DFT results

Calculations on BaRu$_2$GeP [I4mm, no. 107] with HSE yield an elastic constant C33 of 76.36 GPa, an elastic constant C44 of 49.23 GPa, a Poisson's ratio (Hill average) of 0.199, a longitudinal speed of sound in a polycrystal of 4.610 km/s, a transverse speed of sound in a polycrystal of 2.826 km/s and an elastic Debye temperature of 341.2 K.
Calculations on MgTe [P4$_2$/mnm, no. 136] (uniaxial [100] strain of -1%) with HSE yield an onset of strong absorption (10 per μm) of 4.195 eV, a reflectance at 589 nm of 15.67 %, a refractive index at 589 nm of 2.311, an extinction coefficient at 589 nm of 0.000, a refractive index at 193 nm of 2.166 and an extinction coefficient at 193 nm of 2.129.
Calculations on Mg$_2$Zr$_3$O$_8$ [C2/m, no. 12] with HSE yield a calculated smallest direct gap of 5.597 eV.
With HSE, we obtain for LuScTa$_2$N$_4$O$_2$ [Fmm2, no. 42] (remark: doubtful: it includes the strain energy of another functional's geometry) a formation energy of -1.9 eV per atom.
With rSCAN, we obtain for V$_2$CrMo [P4/mmm, no. 123] (lattice parameters set to V$_2$CrMn values) a density of states within about 0.2 eV of the Fermi level of 0.639 states/eV per atom, a mean Fermi velocity of 6.465 10⁵ m/s and a largest spin moment on one atom of 0.000 μB.
With SCAN, we obtain for Ba$_2$WInO$_6$ [Fm$\bar{3}$m, no. 225] a calculated band gap of 0.0 eV.
With HSE, we obtain for Ti3Ir2NiIn2Si [Amm2] (Pm order with 30% unlike pairs) (remark: doubtful: it includes the strain energy of another functional's geometry) an energy relative to the Amm2 order of -0.014 meV/atom.
With WC, we obtain for YFe$_2$Sn$_2$ [I4/mmm, no. 139] (lattice parameters set to YPd$_2$Sn$_2$ values) a magnetic moment of 1.0 μB per atom.
With GGA-PBEsol, we obtain for Cd$_2$SnO$_3$ [P$\bar{3}$m1, no. 164] a density of states within about 0.2 eV of the Fermi level of 0.137 states/eV per atom.
With rigid-ion Morse (force field), we obtain for ZrSiO$_4$ [I4$_1$/amd, no. 141] a volume of 11 Å³ per atom. When it is measured, the volume is 10.91 Å³/atom (diffraction).
Calculations on Zn$_8$SSe$_7$ [P3m1, no. 156] with r²SCAN yield a volume of 22 Å³ per atom.
Calculations on Li$_2$Lu$_2$Pd$_2$PbSi [R3m, no. 160] with GGA-PBEsol (remark: doubtful) yield a static dielectric constant of 29.
With GGA-PBEsol, we obtain for BaLaC [P4/nmm, no. 129] a density of states within about 0.2 eV of the Fermi level of 0.813 states/eV per atom.
With r²SCAN, we obtain for Ag$_3$Ru$_4$ [R$\bar{3}$m, no. 166] ((0001) plane strained biaxially by +1%) a lattice constant a of 2.773 Å, a lattice constant c of 48.50 Å, a density of 11.23 g/cm³, a mean distance to the nearest neighbour of 2.639 Å, a shortest distance from Ru to its first shell of neighbours of 2.539 Å and a longest distance from Ru to its first shell of neighbours of 2.919 Å.
Calculations on PdSn$_4$ [Ccce, no. 68] (uniaxial strain ∥ [100]: +3%, transverse dimensions constant) with GGA-PBEsol yield an energy relative to the unstrained cell of 7.767 meV/atom and a uniaxial stress, positive in tension of 3.264 GPa.
With r2SCAN+D4, we obtain for Na$_4$SrTe$_2$F$_2$ [P4/mmm, no. 123] (remark: doubtful: it includes the strain energy of another functional's geometry) a formation energy of -1.8 eV per atom.
Calculations on TiPd$_3$ [I4/mmm, no. 139] with GGA-PBEsol yield a volume of 15 Å³ per atom. In the lab, TiPd3 (Pm-3m) shows a volume of 13.94 Å³/atom (diffraction).
Calculations on Ir3Au [I4/mmm] with MACE-MPA-0 (machine-learned potential) yield a volume of 15 Å³ per atom.
With rVV10, we obtain for C$_2$H$_6$Cd [P2$_1$/c, no. 14] (at 0.5 GPa) a volume of 10 Å³ per atom. As measured, C2H6Cd (P21/c) at ambient pressure has a volume of 11.16 Å³/atom (150 K, diffraction).
With GW (G0W0@PBEsol), we obtain for Sc$_5$GaN$_6$ [C2/m, no. 12] (+3% biaxial strain parallel to (001), zero out-of-plane strain) a calculated band gap of 1.5 eV.
Calculations on Pb$_3$SiO$_5$ [I4/mcm, no. 140] with GGA-PBEsol yield a volume of 15 Å³ per atom.
Calculations on BeCdSnO$_4$ [P$\bar{4}$2c, no. 112] with r²SCAN yield a volume of 13 Å³ per atom.
Calculations on ZrPt$_2$Se$_5$Te [Cm, no. 8] with BEEF-vdW (remark: doubtful) yield an electron effective mass of 0.57 electron masses.
With r2SCAN-L, we obtain for BaNiF$_6$ [R$\bar{3}$m, no. 166] ((0001) plane strained biaxially by +3%) a hole mass (harmonic mean over directions) of 5.587 m_e, an energy relative to the unstrained cell of 6.513 meV/atom and a mean in-plane stress, positive in tension of 2.852 GPa.
Calculations on CaLaGa$_4$ [F$\bar{4}$3m, no. 216] with DFT-LDA yield a volume of 20 Å³ per atom.
Calculations on Pb$_2$YSbO$_6$ [Fm$\bar{3}$m, no. 225] with DFT-LDA (remark: doubtful) yield a hole mass (harmonic mean over directions) of 1.676 m_e.
Calculations on MgLaIrGe$_2$ [I$\bar{4}$m2, no. 119] (uniaxial [001] strain of +3.6%) with PET-MAD-S 1.6 (machine-learned potential) yield a volume of 20 Å³ per atom.
With PET-OMAD-S (machine-learned potential), we obtain for Ti$_2$InN [R3m, no. 160] a formation energy of -1.2 eV per atom.
Calculations on W$_2$CrSe$_4$Te$_2$ [P3m1, no. 156] ((0001) plane strained biaxially by +0.75%) with rev-vdW-DF2 yield a calculated band gap of 0.6 eV.
With PET-OMat-S (machine-learned potential), we obtain for Ag2Cu2TiS4 [I-42m] a formation energy of -0.6 eV per atom.
With r²SCAN, we obtain for YCoC [P42/mmc] a formation energy of -0.4 eV per atom.
With DFT-LDA, we obtain for Sc$_2$FeAlC [P4/mmm, no. 123] (at 9 GPa) a density of states within about 0.2 eV of the Fermi level of 0.515 states/eV per atom.